Be4CdPoTe4 [#44] by r2SCAN+rVV10 → density 5.77 g/cm³, cohesive energy 3.31 eV/atom
Ba4GeKSe4 [#111] by r2SCAN meta-GGA → density 4.47 g/cm³, energy above competing phases 47 meV/atom, cohesive energy 4.22 eV/atom
Cu2DyLuO4 [#10] by optB86b-vdW (remark: 4f moments left out) → magnetic moment 0.0 μB per atom
Sr2AuO3 [C2/m] by r2SCAN+rVV10 → energy above competing phases 74 meV/atom
(110) Be2Ni4SiZn2 surface [#107] by r2SCAN meta-GGA → work function 4.9 eV
AlGaGeSe2Si [#166] by r2SCAN+rVV10 → magnetic moment 0.0 μB per atom
Ca3PbS4 [#217], P on the S site (P_{S}) by r2SCAN, against HSE06's band edges → dopant acceptor level above the valence-band top 0.75 eV, defect's deepest level, from the nearer band edge 0.75 eV
Mg5O36PtV12 [#2], no spin by r2SCAN meta-GGA → formation energy -2.5 eV per atom
La5O12Y3 [#199], missing O atom (v_{O}) by the study of a defect (r2SCAN, against HSE06's band edges) → mid-gap formation energy of an O vacancy at the oxygen-poor limit -1.52 eV
Zn2Ta2NF11 [Cmmm] by G0W0 with the Bethe-Salpeter equation (from r2SCAN) → computed optical gap by G0W0 and the Bethe-Salpeter equation 3.91 eV, energy of the lowest direct exciton by G0W0 and the Bethe-Salpeter equation 3.91 eV, computed binding energy of the exciton that the optical gap counts 2.82 eV
CsSe6Zr3 [#162] by r2SCAN meta-GGA → shear modulus 13 GPa, Young's modulus 33 GPa
copper indium diselenide [#10] by r2SCAN+rVV10 → volume 24 Å³ per atom; vs measured: CuInSe2 (I-42d): volume = 24.24 Å³/atom (diffraction)
TiMnGe [Pnma], interstitial O by r2SCAN meta-GGA → binding energy of one added O atom 2.25 eV, volume that one added O atom takes up 9.5 Å³, change of the cell's net moment with one O atom added 0.14 μB
K5Mo4O16Sb [#2] by r2SCAN meta-GGA → formation energy -2.2 eV per atom
Ba6Ir5Te16 [C2/m] by r2SCAN meta-GGA → computed band gap 0.0 eV
Ge2N2Zr3 [#166] by r2SCAN meta-GGA → formation energy -1.2 eV per atom
Ho2N2Yb [#164] by r2SCAN+D4 → formation energy -1.6 eV per atom
(310) AlIr2O6 surface [#60] by r2SCAN meta-GGA → work function 6.2 eV
Ag2CdSe4Sn [#6] by r2SCAN+rVV10 → magnetic moment 0.0 μB per atom
orthorhombic yttrium fluoride by r2SCAN meta-GGA → bulk modulus 123 GPa
K2Zn13Te14 [P-4m2] by r2SCAN+rVV10 → magnetic moment 0.0 μB per atom
CdLaPSe [#164] by r2SCAN+rVV10 → formation energy -1.3 eV per atom
CCd2O4 [#62] by HSE06 hybrid DFT → formation energy -1.3 eV per atom
GaGePtSe6 [#8] by r2SCAN+D4 → magnetic moment 0.0 μB per atom
AsNi3Si4Zn [#15] by r2SCAN meta-GGA → shear modulus 56 GPa, Young's modulus 149 GPa
SbSe6Ta3 [#182] by r2SCAN+rVV10 → magnetic moment 0.0 μB per atom
BaGeO5Si [#11], carriers: electrons by HSE06 with spin-orbit coupling where it matters, at 300 K → density-of-states mass of the electrons in HSE06 0.51 mₑ
Ca3Pd2RhSr3 [#174], interstitial H atom (H_{i}) by r2SCAN meta-GGA → binding energy of one added H atom 0.61 eV, volume that one added H atom takes up 4.2 Å³, change of the cell's net moment with one H atom added 0.00 μB
(111) AlRu6Si2Ti3 surface [#70] by r2SCAN meta-GGA → surface energy 3.0 J/m²
Co2Al2Ge [P-3m1], (0001) surface, no spin by r2SCAN meta-GGA → surface energy 2.0 J/m²
RbTlMgSnO4 [R3c] by HSE06 hybrid DFT → volume 18 Å³ per atom
(010) CaSe5Si2 surface [#64] by r2SCAN meta-GGA → surface energy 0.2 J/m²